Calculations on fluorite-type lanthanum dihydride (under an applied pressure of 10 GPa) with LDA yield an average DOS within approximately ±0.2 eV of the Fermi level of 0.284 states/eV per atom, an avg. Fermi velocity v_F of 5.576 10⁵ m/s, a polarization-averaged intraband plasma energy of 4.375 eV and a product of resistivity and electron mean free path, averaged over directions of 14.98 10⁻¹⁶ Ω m². In the lab, LaH2 (Fm-3m) shows a plasma energy of 3.88 eV (film, ellipsometry). With PBEsol, we obtain for LiPt (P-6m2) (remark: doubtful) an average DOS within approximately ±0.2 eV of the Fermi level of 0.297 states/eV per atom. Calculations on LaPd2 (P6/mmm, hexagonal) (lattice parameters set to LaCu2 values) with r²SCAN yield an average DOS within approximately ±0.2 eV of the Fermi level of 0.634 states/eV per atom, an avg. Fermi velocity v_F of 4.098 10⁵ m/s, a polarization-averaged intraband plasma energy of 3.991 eV, an ab-plane unscreened plasma frequency of 4.048 eV, a Drude plasma energy ħω_p along the c axis of 3.875 eV and a product of resistivity and electron mean free path, averaged over directions of 14.13 10⁻¹⁶ Ω m². With PBEsol, we obtain for antiperovskite Ti3InC (Pm-3m, cubic) an average DOS within approximately ±0.2 eV of the Fermi level of 0.673 states/eV per atom, a polarization-averaged intraband plasma energy of 2.832 eV and a product of resistivity and electron mean free path, averaged over directions of 16.09 10⁻¹⁶ Ω m². With PBEsol, we obtain for delta-niobium dihydride (under uniaxial strain of +2.4% in the [001] direction) an average DOS within approximately ±0.2 eV of the Fermi level of 0.330 states/eV per atom, an avg. Fermi velocity v_F of 5.439 10⁵ m/s, a polarization-averaged intraband plasma energy of 5.981 eV, an ab-plane unscreened plasma frequency of 5.829 eV, a Drude plasma energy ħω_p along the c axis of 6.273 eV and a product of resistivity and electron mean free path, averaged over directions of 8.122 10⁻¹⁶ Ω m². With vdW-DF, we obtain for fluorite-type nickel disilicide (under uniaxial strain of -0.75% in the [001] direction) an average DOS within approximately ±0.2 eV of the Fermi level of 0.313 states/eV per atom, an avg. Fermi velocity v_F of 7.199 10⁵ m/s, a strain energy E_s of 0.140 meV per atom and an applied uniaxial stress (σ > 0 for tension) of -0.406 GPa. Calculations on Zr2CN (P4/mmm, tetragonal) with PBE yield an average DOS within approximately ±0.2 eV of the Fermi level of 0.250 states/eV per atom and an avg. Fermi velocity v_F of 8.047 10⁵ m/s. With PBEsol, we obtain for Pt2GeSi (P4/mmm) an average DOS within approximately ±0.2 eV of the Fermi level of 0.480 states/eV per atom, an avg. Fermi velocity v_F of 6.753 10⁵ m/s, a polarization-averaged intraband plasma energy of 6.748 eV, an ab-plane unscreened plasma frequency of 6.746 eV, a Drude plasma energy ħω_p along the c axis of 6.752 eV and a product of resistivity and electron mean free path, averaged over directions of 8.484 10⁻¹⁶ Ω m².